RbBSe3 (space group P21/c), (010) surface, 12.3 Å film; PBEsol; average nearest-neighbor distance: 2.323 Å; extent of the slab's atomic coordinates along the surface normal: 10.29 Å; shortest interatomic distance: 2.037 Å
tetragonal rutile vanadium dioxide(001) surface, 7.1 Å thin film; WC; magnetization M: 0.20 Bohr magnetons per atom
rammelsbergite (nickel diarsenide), Ni-site Cu (Cu_Ni), 1 out of 8; LAK; density of states N(E) averaged over approximately EF ± 0.4 eV: 0.336 states/eV per atom
C (carbon) (space group Fmmm), ultrathin sheet, number of layers: 2; LDA; work function Φ: 4.41 eV; vs lab value: C (bilayer graphene on H-terminated SiC, P63/mmc): work function 4.92 eV (few layers, 2 layers, frequency-modulated Kelvin probe force microscopy)
Zn2PI (space group R3m); PBE+D3(BJ); c13: 9.74 GPa; c33: 44.13 GPa; c44: 2.97 GPa; polycrystalline Poisson's ratio ν (Hill average): 0.340
W5Au3 (space group Im-3m); r2SCAN; ΔEf: 0.71 eV/atom
β-tin nitride(0001) surface, 5.2 Å thin film; PBEsol (remark: doubtful: the cell's symmetry or starting geometry may have kept it from a lower structure); ionisation energy: 5.68 eV; vs lab value: Sn3N4 (Fd-3m): ionisation energy 5.9 eV (film)
tetragonal CaTiO3 (space group I4/mcm); PBEsol; mass density: 4.071 g/cm³; average nearest-neighbor distance: 2.037 Å; lattice parameter a: 5.345 Å; c: 7.763 Å; average nearest-neighbor distance around Ca (CN = 12): 2.710 Å; vs lab value: a = 5.498, c = 7.783 Å (tetragonal, high-temperature phase, between 1498 and 1634 K); CaTiO3 (Pnma): density 3.98 g/cm³ (298 K)
InGa3As4 (space group Cm); MACE-MPA-0 (machine-learned potential); mean atomic volume: 25.2 A^3/atom
TaW3Si8(010) surface (space group Cmmm), 7.9 Å thin film; LDA (remark: doubtful: it includes the strain energy of another functional's geometry); surface formation energy: 2.72 J m⁻²
wurtzite InN (space group P63mc); PBE; computed energy gap between occupied and unoccupied states: 0.000 eV; computed largest gap near EF: 0.206 eV; vs lab value: band gap 0.7 eV (approximate)
Pb3SiC2, neutral Si vacancy in a sheet, 24-atom cell; RPBE; density of states N(E) averaged over approximately EF ± 0.4 eV: 0.395 states/eV per atom
Cd2STe(11-20) surface (space group P3m1), 4.3 Å thin film; PBEsol; ionisation energy: 5.79 eV
WMoSeTe3 (space group Cm), neutral Te vacancy (site 6 of 6), 24-atom cell; rev-vdW-DF2; average outward breathing displacement of the defect's nearest neighbours: -0.062 Å; largest displacement magnitude among host-lattice atoms: 0.091 Å
YTaBr7Cl (space group P1); SevenNet-l3i5+D3(BJ) (machine-learned potential); bulk elastic modulus: 12 GPa
wurtzite GaN (space group P63mc), (10-10) surface, 11.0 Å film; HSE06@PBE; computed band gap: 2.83 eV; vs lab value: bulk GaN (wurtzite, P63mc): band gap 3.44 eV (300 K)